DFT results

Q: What does r²SCAN give for BaRh<sub>2</sub>Zn<sub>2</sub>B (P4/mmm)?
A: The theoretical VBM–CBM gap is 0.00 eV.

Task: estimate the HSE06 result for Rb<sub>2</sub>GeS<sub>3</sub> (C2/m).
Answer: theoretical VBM–CBM gap 3.39 eV

Q: What does HSEsol give for MgZnS<sub>2</sub> (R-3m)?
A: The theoretical VBM–CBM gap is 2.20 eV.

Q: What does r²SCAN+rVV10 give for RaMnO2 (Cmcm)?
A: The theoretical VBM–CBM gap is 0.37 eV.

Task: estimate the r²SCAN result for SrCaZn<sub>2</sub> (Pmmn).
Answer: theoretical VBM–CBM gap 0.00 eV

Task: estimate the HSE06 result for PdS2Br6 (P-1).
Answer: theoretical VBM–CBM gap 2.28 eV

Task: estimate the PBE result for LaPd3O4 (Pm-3n).
Answer: theoretical VBM–CBM gap 0.00 eV

Task: estimate the G0W0 with spin-orbit coupling result for BiCdO2I (P21/m).
Answer: theoretical VBM–CBM gap 3.27 eV
Experiment gives BiCdO2I (alloy, I4/mmm) a band gap of 2.52 eV (nanostructure, optical absorption edge).

Q: What does r²SCAN+rVV10 give for NaPdBr₄ (P2₁/c, no. 14)?
A: The theoretical VBM–CBM gap is 0.00 eV.

Task: estimate the GW (G0W0 from r²SCAN) result for K<sub>2</sub>VAsO<sub>5</sub> (Pm) (start: r²SCAN).
Answer: theoretical VBM–CBM gap 3.46 eV

Q: What does HSE06 give for Hf<sub>5</sub>Sn<sub>2</sub>Te<sub>2</sub>S<sub>10</sub> (C2/m)?
A: The theoretical VBM–CBM gap is 0.88 eV.

Task: estimate the HSE06 result for NaBiTi2O6 (Cmc21).
Answer: theoretical VBM–CBM gap 3.66 eV
As measured, Bi0.5Na0.5TiO3 (rhombohedral perovskite, R3c) has a band gap of 3.07 eV (powder, UV-vis absorption).

Q: What does r²SCAN give for Ni<sub>2</sub>Ru<sub>3</sub>Be<sub>4</sub>P (R-3m)?
A: The theoretical VBM–CBM gap is 0.00 eV.

Task: estimate the HSE06 result for CsNaSnTe<sub>5</sub> (I4/mcm).
Answer: theoretical VBM–CBM gap 0.99 eV

Task: estimate the r²SCAN+rVV10 result for Bi2AcO4Br (P4/mmm).
Answer: theoretical VBM–CBM gap 1.42 eV

Task: estimate the HSE06 result for LiLaB2O5 (C2).
Answer: theoretical VBM–CBM gap 6.86 eV

Q: What does PBEsol give for NaFeH3 (Pm-3m)?
A: The theoretical VBM–CBM gap is 0.00 eV.

Q: What does HSE06 with spin-orbit coupling give for rhombohedral lanthanum tungsten nitride?
A: The theoretical VBM–CBM gap is 1.92 eV.
Measurements on it find a band gap of 1.2 eV (powder).

Task: estimate the HSE06 result for silver(I) iodate (AgIO<sub>3</sub>) (Pnma).
Answer: theoretical VBM–CBM gap 4.17 eV
When AgIO3 (Pca21) is measured, the band gap is 3.4 eV (approximate value).

Q: What does HSE06 give for CsTlO<sub>2</sub> (I-42d)?
A: The theoretical VBM–CBM gap is 1.81 eV.

Task: estimate the r²SCAN+rVV10 result for Hf<sub>3</sub>VTe<sub>2</sub> (C2/m).
Answer: theoretical VBM–CBM gap 0.00 eV

Task: estimate the DD-r²SCANH with spin-orbit coupling result for HgNiS<sub>2</sub> (C2/m).
Answer: theoretical VBM–CBM gap 1.45 eV

Task: estimate the r²SCAN+U result for LiCo3Ge2O8 (C2/m).
Answer: theoretical VBM–CBM gap 0.62 eV

Q: What does r²SCAN give for Rb<sub>2</sub>OsO<sub>3</sub> (P6<sub>3</sub>/m)?
A: The theoretical VBM–CBM gap is 1.93 eV.